Calculated properties

Au1 Ga1 Se2 (P4_2/m, tetragonal) was studied in PET-OMat-S (machine-learned potential), where its frequency of the lowest Γ-point optical mode (negative values denote imaginary frequencies) equals 40.24 1/cm.
Within r2SCAN+rVV10, MgZnIn4O8 (F-43m) (remark: doubtful) is found to have a mh* (harmonic average over directions) of 1.637 mₑ.
Within HSE12s, Gd1 La1 Mg2 Pt4 Sc4 (C2/m, monoclinic) is found to have a near-Fermi-level density of states (DOS, window half-width ≈ 0.4 eV) of 0.618 states/eV per atom, a spin polarization P close to the Fermi level of -1.34 % and a maximum atom-resolved spin moment of 7.219 μ_B.
Zn2P2O7 (C2/c) was studied in r2SCAN, where its ΔEf equals -2.18 eV atom⁻¹. Measurements on it find a formation enthalpy of -600 kcal/mol (single crystal, 298.15 K).
Within PBEsol, Br2 Li4 O1 (I4/mmm, tetragonal) (+1.5% uniaxial strain along [110]) is found to have a frequency of the lowest Γ-point optical mode (negative values denote imaginary frequencies) of 84.24 1/cm.
Within PBEsol, Al3 Ga1 N2 P2 (Pm, monoclinic) (remark: doubtful) is found to have an εs of 12.4.
Mo1 Te8 W3 (P-6m2, hexagonal) was studied in HSE06, where its calculated minimum direct energy gap equals 1.245 eV.
Rh3 Ti1 Zr2 (P4/mmm, tetragonal) was studied in HISS, where its near-Fermi-level density of states (DOS, window half-width ≈ 0.2 eV) equals 0.709 states/eV per atom.
Al1 Mo4 W3 (Pmmm, orthorhombic) was studied in r2SCAN, where its near-Fermi-level density of states (DOS, window half-width ≈ 0.2 eV) equals 0.747 states/eV per atom.
P1 Sc1 Se1 Zr1 (R3m, rhombohedral) was studied in r2SCAN, where its (ρλ)_ab equals 34.67 10⁻¹⁶ Ω m² and its ρ0 × λ (∥ c) equals 95.66 10⁻¹⁶ Ω m².
Within r2SCAN+SOC, Ag10 In1 Sn1 (C2/m, monoclinic) is found to have a calculated electronic band gap of 0.00 eV.
Within PBEsol, Au2 Rh1 Ru1 (I-4m2, tetragonal) is found to have a volume per atom of 15.1 Å³/atom.
Within r2SCAN, Be2 Mg1 S2 Se1 (Cc, monoclinic) (-1.2% uniaxial strain along [001]) is found to have a frequency of the lowest Γ-point optical mode (negative values denote imaginary frequencies) of 94.37 1/cm.
Within PBEsol, Se4 Sn1 Ti1 (P222_1, orthorhombic) is found to have a frequency of the lowest Γ-point optical mode (negative values denote imaginary frequencies) of 24.56 1/cm.
Hf1 S2 Te2 V1 (P-6m2, hexagonal) (on the lattice of HfMoS2Te2) was studied in PBEsol+DMFT, where its largest long-lived d-shell local moment in the paramagnetic state equals 0.760 μ_B, its max. instantaneous d moment equals 1.991 μ_B and its mass enhancement m*/m equals 1.655.
Ti4GePN2 (P-6m2) was studied in HSE06 (remark: without LO-TO splitting), where its highest-frequency Γ mode without LO–TO splitting equals 578 1/cm.
Au1 Cu2 In1 (P4/mmm, tetragonal) was studied in PET-OMAD-S (machine-learned potential), where its elastic constant C44 equals 46.03 GPa, its Hill-averaged Poisson ratio equals 0.393, its polycrystalline longitudinal sound velocity equals 3.583 km s⁻¹, its polycrystalline shear wave velocity equals 1.506 km s⁻¹ and its θD^el equals 205.4 K.
Within r2SCAN, Al1 Mo3 Nb3 Sn1 (R3, rhombohedral) is found to have a calculated electronic band gap of 0.00 eV.
W2Nb2CN3 (Amm2) (on the lattice of Ta2Nb2CN3) was studied in r2SCAN, where its near-Fermi-level density of states (DOS, window half-width ≈ 0.2 eV) equals 0.270 states/eV per atom.
Within r2SCAN, Al1 B8 Ta3 (P6/mmm, hexagonal) is found to have a volume per atom of 9.0 Å³/atom.
Within r2SCAN, barium monoxide (P4_2/mnm, tetragonal) is found to have a calculated electronic band gap of 1.97 eV. When BaO (Fm-3m) is measured, the band gap is 4.2 eV (single crystal).
Within r2SCAN, Al1 Cu7 (Fm-3m, cubic) is found to have a volume per atom of 11.8 Å³/atom.
At2 Cl1 (C2, monoclinic) was studied in rVV10, where its effective mass of electrons equals 0.60 mₑ.
Hf1 Pt2 Se8 Sn1 (P2/m, monoclinic) (-1.2% uniaxial strain along [100]) was studied in MACE-MPA-0+D3(BJ) (machine-learned potential), where its volume per atom equals 22.9 Å³/atom.
Within HSE06, As1 Au2 (Fm-3m, cubic) is found to have a calculated electronic band gap of 0.00 eV.
Within optB88-vdW, Cd2 Mg2 S1 Te3 (Cm, monoclinic) is found to have an effective mass of electrons of 0.14 mₑ.
wurtzite gallium(III) phosphide (P6_3mc, hexagonal) was studied in LDA, where its volume per atom equals 20.1 Å³/atom. Experimentally, GaP (F-43m) has a volume of 20.24 Å³/atom (diffraction).
Within r2SCAN, BaScSe2 (R-3m) is found to have a (ρλ)_ab of 18.21 10⁻¹⁶ Ω m².
Within r2SCAN, Ti4Ru3Cu (Pmmm) (on the lattice of Ti4Co3Cu) (remark: without LO-TO splitting) is found to have a highest-frequency Γ mode without LO–TO splitting of 328 1/cm.
patronite vanadium tetrasulfide (C2/c, monoclinic) was studied in r2SCAN+D3(BJ), where its lattice parameter a equals 12.68 angstrom, its lattice parameter b equals 10.39 angstrom, its lattice constant c equals 6.765 angstrom, its mass density equals 2.884 g cm⁻³, its average distance from each atom to its closest neighbor equals 2.093 angstrom and its conventional unit-cell parameter β equals 112.2 degrees. In experiments on VS4 (C2/c), b = 10.42 Å (structure refinement, on the paper's own axes) and the density is 2.81 g/cm³ (patronite).
barium platinate (Cmcm, orthorhombic) (on the lattice of SrPtO3) was studied in DD-RSH-CAM, where its calculated minimum direct energy gap equals 3.211 eV.
Al1 Mo1 Nb2 (Ama2, orthorhombic) (on the lattice of W2MoAl) was studied in PBEsol (remark: doubtful), where its electron-phonon resistivity at 300 K equals 93.0 uOhm cm.